GdInS₂ (R3̄m) by MACE-MPA-0 (machine-learned potential) => G_VRH 19.45 GPa, VRH Young's modulus 48.80 GPa, elastic stiffness constant C11 71.80 GPa, elastic stiffness constant C12 16.26 GPa, elastic stiffness constant C13 16.05 GPa, elastic stiffness constant C33 58.85 GPa
BiSbO₄ (Cmmm) by DFT (PBEsol) => G_VRH 59.92 GPa, VRH Young's modulus 159.2 GPa, ν_VRH 0.329, longitudinal sound speed in the polycrystalline material 5.542 km/s, polycrystalline transverse sound velocity 2.801 km/s
Au₃AgIn₃Sb₂ (I4̄m2) by PET-OMAD-S (machine-learned potential) => G_VRH 7.09 GPa, VRH Young's modulus 20.63 GPa, elastic stiffness constant C11 87.38 GPa, elastic stiffness constant C12 72.59 GPa, elastic stiffness constant C13 70.16 GPa, elastic stiffness constant C33 90.17 GPa
Zr2FeRh (Fm-3m) by MACE-MPA-0 (machine-learned potential) => G_VRH 39.42 GPa, VRH Young's modulus 108.5 GPa, energy per atom referenced to the Cmmm structure 38.32 meV per atom, ν_VRH 0.376, longitudinal sound speed in the polycrystalline material 4.923 km/s, polycrystalline transverse sound velocity 2.195 km/s
A15 Ta₃Sn by PET-OMat-S (machine-learned potential) => G_VRH 35.72 GPa, VRH Young's modulus 100.4 GPa, elastic stiffness constant C11 241.1 GPa, elastic stiffness constant C12 145.0 GPa, elastic stiffness constant C44 29.25 GPa, ν_VRH 0.406
Pb₃CaO₄ (Cmmm) by MACE-MPA-0 (machine-learned potential) => G_VRH 40.24 GPa, VRH Young's modulus 105.6 GPa, ν_VRH 0.312, longitudinal sound speed in the polycrystalline material 4.128 km/s, polycrystalline transverse sound velocity 2.158 km/s, Debye temperature from elastic wave velocities 277.2 K
IrPt₂Cu₃ (Pmmm), on the lattice of CoPt2Cu3 by SevenNet-l3i5 (machine-learned potential) => G_VRH 70.72 GPa, VRH Young's modulus 196.4 GPa, ν_VRH 0.389, longitudinal sound speed in the polycrystalline material 4.865 km/s, polycrystalline transverse sound velocity 2.074 km/s, Debye temperature from elastic wave velocities 296.7 K
WNi₃ (Pm3̄n) by PET-OMat-S (machine-learned potential) => G_VRH 39.48 GPa, VRH Young's modulus 112.3 GPa, elastic stiffness constant C11 459.9 GPa, elastic stiffness constant C12 133.0 GPa, elastic stiffness constant C44 6.10 GPa, ν_VRH 0.423
Na3Ag3Zn2NiO6 (P31m) by PET-OMat-S (machine-learned potential) => G_VRH 11.65 GPa, VRH Young's modulus 32.78 GPa, elastic stiffness constant C11 95.11 GPa, elastic stiffness constant C12 59.39 GPa, elastic stiffness constant C13 34.29 GPa, elastic stiffness constant C33 89.22 GPa
La3Au2Sn4 (C2/m) by SevenNet-0 (machine-learned potential) => G_VRH 12.57 GPa, VRH Young's modulus 34.94 GPa, ν_VRH 0.390, longitudinal sound speed in the polycrystalline material 2.884 km/s, polycrystalline transverse sound velocity 1.226 km/s, Debye temperature from elastic wave velocities 135.3 K
Ni₃Ag₇ (C2/m) by PET-OMat-S (machine-learned potential) => G_VRH 31.76 GPa, VRH Young's modulus 86.82 GPa, ν_VRH 0.367, longitudinal sound speed in the polycrystalline material 3.905 km/s, polycrystalline transverse sound velocity 1.790 km/s, Debye temperature from elastic wave velocities 240.4 K
Y₃CuO (P4/mbm) by MACE-MPA-0 (machine-learned potential) => G_VRH 44.62 GPa, VRH Young's modulus 112.0 GPa, elastic stiffness constant C11 128.1 GPa, elastic stiffness constant C12 43.09 GPa, elastic stiffness constant C13 52.49 GPa, elastic stiffness constant C33 135.8 GPa
ZrPtSi (P6̄2m) by DFT (PBEsol) => G_VRH 91.49 GPa, VRH Young's modulus 237.7 GPa, elastic stiffness constant C11 310.8 GPa, elastic stiffness constant C12 143.7 GPa, elastic stiffness constant C13 142.6 GPa, elastic stiffness constant C33 297.0 GPa
W₂RuAg (P4/mmm) by PET-OMat-S (machine-learned potential) => G_VRH 103.1 GPa, VRH Young's modulus 271.3 GPa, elastic stiffness constant C11 317.6 GPa, elastic stiffness constant C12 250.2 GPa, elastic stiffness constant C13 180.9 GPa, elastic stiffness constant C33 353.6 GPa
Mg₂Pd₂TeSeO₁₂ (C2) by MACE-MPA-0 (machine-learned potential) => G_VRH 55.62 GPa, VRH Young's modulus 142.9 GPa, ν_VRH 0.284, longitudinal sound speed in the polycrystalline material 5.896 km/s, polycrystalline transverse sound velocity 3.236 km/s, Debye temperature from elastic wave velocities 476.3 K
CrSi2 (Fddd) by DFT-LDA => G_VRH 149.6 GPa, VRH Young's modulus 365.5 GPa, ν_VRH 0.222, longitudinal sound speed in the polycrystalline material 8.920 km/s, polycrystalline transverse sound velocity 5.334 km/s, Debye temperature from elastic wave velocities 781.1 K [expt.: CrSi2 (P6222): shear modulus = 147 GPa, Young's modulus = 354.6 GPa, Poisson's ratio = 0.16 (single crystal), Debye temperature = 793 K (single crystal, from elastic constants, from the single-crystal elastic constants of Nakamura)]
ordered Sn₁.₅Si₁.₅N₄ (C2) by PET-OMat-S+D3(BJ) (machine-learned potential) => G_VRH 74.76 GPa, VRH Young's modulus 196.1 GPa, ν_VRH 0.312, empirical-model Hv 11.29 GPa, longitudinal sound speed in the polycrystalline material 7.126 km/s, polycrystalline transverse sound velocity 3.727 km/s
BaHfP₂ (R3̄m) by PET-OMat-S (machine-learned potential) => G_VRH 44.87 GPa, VRH Young's modulus 111.9 GPa, elastic stiffness constant C11 124.6 GPa, elastic stiffness constant C12 35.61 GPa, elastic stiffness constant C13 51.61 GPa, elastic stiffness constant C33 139.7 GPa
LuInO₃ (R3c) by MACE-MPA-0 (machine-learned potential) => G_VRH 68.64 GPa, VRH Young's modulus 180.2 GPa, elastic stiffness constant C11 276.1 GPa, elastic stiffness constant C12 138.9 GPa, elastic stiffness constant C13 105.9 GPa, elastic stiffness constant C33 213.9 GPa
SnO₂ (I4̄2d) by MACE-MPA-0 (machine-learned potential) => G_VRH 9.32 GPa, VRH Young's modulus 24.53 GPa, elastic stiffness constant C11 43.90 GPa, elastic stiffness constant C12 5.40 GPa, elastic stiffness constant C13 18.63 GPa, elastic stiffness constant C33 26.89 GPa [expt.: SnO2 (P42/mnm): shear modulus = 101.7 GPa, Young's modulus = 236 GPa (298 K)]
CO2 (Cmce), at 0.5 GPa by DFT-LDA => G_VRH 7.86 GPa, VRH Young's modulus 20.80 GPa, ν_VRH 0.323 [expt.: CO2 (Pa-3) at ambient pressure: Poisson's ratio = 0.26 (80 K); CO2 (solid, Pa-3) at ambient pressure: Young's modulus = 13.12 GPa (80 K)]
Pb₅Se₇ (C2/m) by PET-OMat-S (machine-learned potential) => G_VRH 7.87 GPa, VRH Young's modulus 21.72 GPa, ν_VRH 0.381, longitudinal sound speed in the polycrystalline material 2.360 km/s, polycrystalline transverse sound velocity 1.036 km/s, Debye temperature from elastic wave velocities 112.1 K
Cs₂GeCl₅Br (I4mm) by PET-OMAD-S (machine-learned potential) => G_VRH 6.72 GPa, VRH Young's modulus 16.88 GPa, elastic stiffness constant C11 21.33 GPa, elastic stiffness constant C12 5.77 GPa, elastic stiffness constant C13 8.07 GPa, elastic stiffness constant C33 17.39 GPa
BeHgZn2Te2Se2 (P1) by MACE-MPA-0 (machine-learned potential) => G_VRH 23.48 GPa, VRH Young's modulus 61.06 GPa, ν_VRH 0.300, longitudinal sound speed in the polycrystalline material 3.716 km/s, polycrystalline transverse sound velocity 1.985 km/s, Debye temperature from elastic wave velocities 222.1 K
Cu2GaScO4 (P-3m1) by SevenNet-l3i5 (machine-learned potential) => G_VRH 47.21 GPa, VRH Young's modulus 127.8 GPa, elastic stiffness constant C11 191.4 GPa, elastic stiffness constant C12 82.43 GPa, elastic stiffness constant C13 106.7 GPa, elastic stiffness constant C33 432.1 GPa
TiO₂ (P4₂/mnm), on the lattice of SnO2 by DFT (PBEsol) => G_VRH 74.19 GPa, VRH Young's modulus 173.8 GPa, elastic stiffness constant C11 135.0 GPa, elastic stiffness constant C12 22.92 GPa, elastic stiffness constant C13 80.85 GPa [expt.: unstrained TiO2 (P42/mnm): shear modulus = 111.6 GPa (Hill average of measured elastic constants), C13 = 146 GPa; unstrained TiO2 (rutile, P42/mnm): Young's modulus = 283 GPa (ceramic), C11 = 280 GPa (single crystal), C12 = 176.6 GPa]
InGeBi (Cm), on the lattice of InGeSb by PET-OMat-S (machine-learned potential) => G_VRH 13.60 GPa, VRH Young's modulus 37.61 GPa, ν_VRH 0.383, longitudinal sound speed in the polycrystalline material 2.905 km/s, polycrystalline transverse sound velocity 1.264 km/s, Debye temperature from elastic wave velocities 143.9 K
Mn₃Co (P6₃/mmc), at 2 GPa by SevenNet-l3i5 (machine-learned potential) => G_VRH 102.4 GPa, VRH Young's modulus 280.0 GPa, elastic stiffness constant C11 521.0 GPa, elastic stiffness constant C12 319.6 GPa, elastic stiffness constant C13 244.0 GPa, elastic stiffness constant C33 526.0 GPa
Co4PtNi (P-6m2) by MACE-MPA-0 (machine-learned potential) => G_VRH 93.83 GPa, VRH Young's modulus 243.9 GPa, elastic stiffness constant C11 356.5 GPa, elastic stiffness constant C12 152.0 GPa, elastic stiffness constant C13 113.3 GPa, elastic stiffness constant C33 356.8 GPa
Al₄Ta₃NbO₁₆ (C2) by MACE-MPA-0 (machine-learned potential) => G_VRH 82.87 GPa, VRH Young's modulus 217.7 GPa, ν_VRH 0.314, longitudinal sound speed in the polycrystalline material 6.789 km/s, polycrystalline transverse sound velocity 3.537 km/s, Debye temperature from elastic wave velocities 539.1 K
FePt₅ (Cmmm) by PET-OMat-S (machine-learned potential) => G_VRH 72.79 GPa, VRH Young's modulus 191.8 GPa, ν_VRH 0.318, longitudinal sound speed in the polycrystalline material 3.800 km/s, polycrystalline transverse sound velocity 1.965 km/s, Debye temperature from elastic wave velocities 264.7 K
Ti₅Mo₄Ir (P4/mmm) by PET-OMAD-S (machine-learned potential) => G_VRH 31.81 GPa, VRH Young's modulus 89.96 GPa, elastic stiffness constant C11 230.9 GPa, elastic stiffness constant C12 156.2 GPa, elastic stiffness constant C13 136.8 GPa, elastic stiffness constant C33 247.9 GPa